First-principles data

δ′-Al3Li by vdW-DF-cx → K0 65 GPa
NaI (space group Fm-3m) by r²SCAN → K0 17 GPa; vs observed: bulk modulus = 15.1 GPa (NaCl structure, 298 K, adiabatic)
tetragonal ZnF2 by revPBE → K0 82 GPa; vs observed: bulk modulus = 105.2 GPa (adiabatic)
scheelite-type MoBaO4 (space group I4_1/a) by optB88-vdW, under hydrostatic pressure → K0 64 GPa; vs observed: bulk modulus = 56 GPa (scheelite, high-pressure synchrotron powder X-ray diffraction)
α-Ti3SiC2 by revTPSS → K0 194 GPa; vs observed: bulk modulus = 190 GPa
diamond-cubic Ge (space group Fd-3m) by optB86b-vdW → K0 63 GPa; vs observed: bulk modulus = 74 GPa (ultrasonic transit times to 6 GPa)
bismuthinite (Bi2S3) (space group Pnma) by r²SCAN+rVV10, under hydrostatic pressure → K0 34 GPa; vs observed: bulk modulus = 36.6 GPa
Li2O (space group Fm-3m) by revPBE+D3 → K0 93 GPa; vs observed: bulk modulus = 90 GPa (anti-fluorite)
monoclinic Ca4GdO10B3 (space group Cm) by rev-vdW-DF2 → K0 103 GPa
perovskite KCoF3 (space group Pm-3m) by PET-OMat, Reuss's bound at 300 K, on a structure that the potential relaxed and DFT didn't → K0 64 GPa; vs observed: bulk modulus = 78.67 GPa (cubic perovskite, 298 K, adiabatic, from single-crystal elastic constants, ultrasonic pulse)
rock-salt CaTe (space group Fm-3m) by vdW-DF-cx → K0 40 GPa; vs observed: bulk modulus = 41.8 GPa (high-pressure X-ray diffraction)
rock-salt LiBr by r²SCAN → K0 28 GPa; vs observed: bulk modulus = 24.27 GPa (NaCl structure, Murnaghan fit to 45 kbar, piston displacement compression)